First-principles data

| formula | space group | case | theory | remark | result | expt. |
|---|---|---|---|---|---|---|
| RbNaSnGeO5 | P21/c | - | r2SCANh | - | formation energy -1.8 eV per atom | - |
| BiLa$_{2}$Sb | P4/mmm, no. 123 | - | DFT (r2SCAN) | - | volume 36 Å³ per atom | - |
| LiMoO$_{6}$As | Pna2$_{1}$, no. 33 | - | r2SCAN+rVV10 | - | volume 13 Å³ per atom | volume 11.39 Å³/atom (diffraction) |
| ordered Sn$_{0.5}$Ge$_{0.5}$Se | Pm, no. 6 | - | vdW-DF3-opt2 | - | formation energy -0.3 eV per atom | - |
| Al$_{2}$Zn$_{3}$S$_{6}$ | C2, no. 5 | - | DFT (r2SCAN) | - | volume 20 Å³ per atom | - |
| YPtNbO6 | Pna21 | - | DFT (r2SCAN) | - | bulk modulus 184 GPa | - |
| MoTa$_{3}$C$_{4}$ | Pm$\bar{3}$m, no. 221 | - | DFT (r2SCAN) | - | shear modulus 218 GPa; Young's modulus 538 GPa | - |
| Ni2Cu2Zn3Ge | Pmmn | (212) surface | DFT (r2SCAN) | on (212), next to Cu, Ni and Zn | energy of H2's fragments side by side in r2SCAN -0.81 eV | - |
| Ga2GeS | P-4m2 | - | DFT (r2SCAN) | - | density 4.56 g/cm³; energy above competing phases 41 meV/atom; cohesive energy 3.46 eV/atom | - |
| Gd$_{2}$O$_{3}$ | R$\bar{3}$m, no. 166 | - | a learned potential, on slabs that it relaxed and DFT didn't | - | mean surface energy of the equilibrium shape, from slabs that a learned potential relaxed and DFT didn't 0.89 J/m²; share of the equilibrium shape on its main form of face, from slabs that a learned potential relaxed and DFT didn't 55 %; flatness of the equilibrium shape, from slabs that a learned potential relaxed and DFT didn't 2.35; elongation of the equilibrium shape, from slabs that a learned potential relaxed and DFT didn't 1; sphericity of the equilibrium shape, from slabs that a learned potential relaxed and DFT didn't 0.79 | - |
| TiNiRh2 | Cmcm | - | DFT (r2SCAN) | - | shear modulus 77 GPa; Young's modulus 208 GPa | - |
| LuZnBePO$_{4}$F$_{4}$ | Pmma, no. 51 | - | DFT (r2SCAN) | - | shear modulus 54 GPa; Young's modulus 141 GPa | - |